Formula, Space group, System, Functional, Remark, Result, observed
Mn5Ga, Cmmm, -, DFT-LDA, doubtful: it includes the strain energy of another functional's geometry, formation energy from the elements -0.04 eV/atom, -
IBr3, "P-1, no. 2", external pressure of 1 GPa, r2SCAN+D3(BJ), without LO-TO splitting, highest optical phonon frequency at Γ 228 1/cm, -
WTiSi4, "P4/nmm, no. 129", -, r2SCAN meta-GGA, -, atomic volume 13.7 A^3/atom, -
lead hafnate, "R3m, no. 160", external pressure of 15 GPa, SCAN, -, atomic volume 13.0 A^3/atom, PbHfO3 (Pbam) at ambient pressure: volume 13.97 Å³/atom (diffraction)